Task: estimate the DFT-HSE06 result for Li4Cl2IBr (I-4).
Answer: formation energy per atom -1.75 eV atom⁻¹

Q: What does DFT-PBEsol give for U3Si (I4/mcm) (+3.6% biaxial strain in the (100) plane)?
A: The mean atomic volume is 19.3 Å^3/atom.
In experiments on unstrained U3Si (I4/mcm), the volume is 19.77 Å³/atom (diffraction).

Task: estimate the DFT-PBEsol result for Co3Al4 (I4/mmm) (+1.5% biaxial strain in the (001) plane, other dimensions held).
Answer: DOS within ~0.2 eV of EF 0.664 states/eV per atom, electron spin polarization in an energy window around EF -31.15 %, largest single-site spin moment (m_max) 1.001 μ_B, E_strain 5.392 meV/atom and average in-plane stress (tensile positive) 4.694 GPa

Q: What does vdW-DF2 give for ordered ZnS₀.₆Se₀.₄ (R3m) (ε_[0001] = -0.75%, uniaxial)?
A: The mean atomic volume is 22.6 Å^3/atom.

Q: What does DFT-r2SCAN give for AlGaO₈Sb₂ (Cm)?
A: The calculated band gap Eg is 2.52 eV.

Task: estimate the PET-OMat-S (machine-learned potential) result for GdAg2In (Pm-3m).
Answer: arithmetic mean of the Voigt and Reuss shear moduli 14.84 GPa, Young's modulus (Voigt–Reuss–Hill average) 41.37 GPa, frequency of the highest optical mode at Γ in the computed cell 124.6 cm^-1, energy relative to the Fm3̄m ordering 124.2 meV/atom, νH 0.394 and longitudinal sound speed in the polycrystalline material 3.084 km s⁻¹

Task: estimate the PET-OMat-S (machine-learned potential) result for Ag₃Co₃CuPt (P4̄m2).
Answer: arithmetic mean of the Voigt and Reuss shear moduli 27.02 GPa, Young's modulus (Voigt–Reuss–Hill average) 76.23 GPa, elastic stiffness coefficient c11 154.8 GPa, elastic stiffness coefficient c12 147.0 GPa, elastic stiffness coefficient c13 123.5 GPa and elastic stiffness coefficient c33 178.6 GPa

Task: estimate the DFT-r2SCAN result for Ag₂S₄SbSc (P2/m) (remark: doubtful).
Answer: electron effective mass m* 0.22 mₑ

Task: estimate the DFT-r2SCAN result for NiAs-type NbS (P63/mmc) (+1.5% uniaxial strain along [1-100]).
Answer: mean atomic volume 15.7 Å^3/atom
Experiment gives unstrained NbS (P63/mmc) a volume of 15.42 Å³/atom (diffraction).

Task: estimate the revTPSS result for Hf4Si2CN (P-3m1).
Answer: mean atomic volume 14.9 Å^3/atom

Q: What does DFT-PBEsol give for Ti2Pd4Ni2B (I4/mmm)?
A: The mean atomic volume is 13.1 Å^3/atom.

Task: estimate the MS0 result for Ti5Mo (P6/mmm).
Answer: formation energy per atom 0.07 eV atom⁻¹

Q: What does SG4 give for Al₂Cu₂SeTe₃ (C2)?
A: The orientationally averaged effective hole mass (harmonic average) is 0.245 mₑ.

Q: What does PET-OMAD-S (machine-learned potential) give for GeNb₄Pd₄Si₃ (Pm)?
A: The mean atomic volume is 15.0 Å^3/atom.

Task: estimate the DFT (LDA) result for Cu₇Nb (Fm3̄m) (at the lattice parameters of CrCu₇).
Answer: DOS within ~0.2 eV of EF 0.982 states/eV per atom

Task: estimate the DFT-PBEsol result for FeCo9Pt2 (P3m1) (+1% biaxial strain in the (11-20) plane).
Answer: lattice constant a 2.577 angstrom, c-axis lattice parameter 24.55 angstrom, density 11.58 g/cc, average nearest-neighbor distance 2.453 angstrom, min. Fe–1NN distance 2.495 angstrom and largest Fe–ligand distance in the first coordination shell 2.683 angstrom

Task: estimate the DFT-PBEsol result for CuGaMg₂Te₄ (I4̄2m).
Answer: formation energy per atom -0.49 eV atom⁻¹

Q: What does GAM give for AlGa₂N₂P (Imm2) (biaxially strained by +1% in the (010) plane)?
A: The E_onset (α = 10 μm⁻¹) is 2.966 eV, the optical reflectance for 589 nm light is 24.27 %, the refractive index at a wavelength of 589 nm is 2.933, the k at 589 nm is 0.149, the refractive index at a wavelength of 193 nm is 2.551 and the k at 193 nm is 1.957.

Q: What does DFT-r2SCAN give for Ti2Ag3 (I4/mmm) (at 15 GPa)?
A: The lattice constant a is 3.289 angstrom, the c-axis lattice parameter is 14.37 angstrom, the density is 8.959 g/cc, the average nearest-neighbor distance is 2.733 angstrom, the min. Ag–1NN distance is 2.733 angstrom and the largest Ag–ligand distance in the first coordination shell is 2.878 angstrom.

Q: What does PET-OMAD-S (machine-learned potential) give for ZrAuSn (P63/mmc)?
A: The Debye temperature from elastic wave velocities is 238.1 K.

Task: estimate the MACE-MPA-0 (machine-learned potential) result for In₅N₂P₂Sb (C2).
Answer: bulk modulus 72 GPa

Q: What does DFT-PBEsol give for F₆MgMn (P312)?
A: The transverse elastic wave velocity in the polycrystal is 3.305 km s⁻¹ and the Debye temperature from elastic wave velocities is 490.2 K.

Q: What does DFT-r2SCAN give for Os3Pd4 (C2/m) (on the lattice of Fe3Pd4)?
A: The DOS within ~0.2 eV of EF is 0.935 states/eV per atom, the arithmetic mean of the Voigt and Reuss shear moduli is 139.7 GPa, the Young's modulus (Voigt–Reuss–Hill average) is 365.9 GPa, the νH is 0.310, the longitudinal sound speed in the polycrystalline material is 5.469 km s⁻¹ and the transverse elastic wave velocity in the polycrystal is 2.870 km s⁻¹.

Q: What does SevenNet-0+D3(BJ) (machine-learned potential) give for CdFO₂P (P2₁/m) (remark: doubtful: it relaxed to a cell whose proportions differ from the given one's by over 8%; without LO-TO splitting)?
A: The highest optical phonon frequency at Γ is 838 cm^-1.

Q: What does DFT-HSE06 give for Co₂InSr₂ (Immm) (spin-unpolarized)?
A: The mean atomic volume is 23.1 Å^3/atom.

Q: What does DFT-r2SCAN give for rutile ruthenia (shear strain of +4.5% between the [100] and [001] directions)?
A: The optical reflectance for 589 nm light is 58.93 %, the refractive index at a wavelength of 589 nm is 0.524, the k at 589 nm is 1.667, the refractive index at a wavelength of 193 nm is 2.012 and the k at 193 nm is 1.049.

Q: What does HLE17 give for HgMg₂Se₄Zn (R3m)?
A: The electron effective mass m* is 0.18 mₑ.

Q: What does DFT-PBEsol give for HNZr (P4₂/mmc)?
A: The DOS within ~0.4 eV of EF is 0.120 states/eV per atom and the energy relative to the F4̄3m ordering is 237.5 meV/atom.

Task: estimate the rev-vdW-DF2 result for C₇H₉NO₂S (P1) (at p = 2 GPa) (remark: doubtful).
Answer: electron effective mass m* 2.17 mₑ

Q: What does BEEF-vdW give for Co₄CuTa (F4̄3m) (remark: doubtful)?
A: The net magnetization is 0.47 μ_B/atom.

Task: estimate the DFT-r2SCAN result for Cs₂F₅Ni (P4/mmm).
Answer: largest single-site spin moment (m_max) 0.837 μ_B

Task: estimate the LAK result for AgAlGa₂La (I4̄m2).
Answer: DOS within ~0.2 eV of EF 0.252 states/eV per atom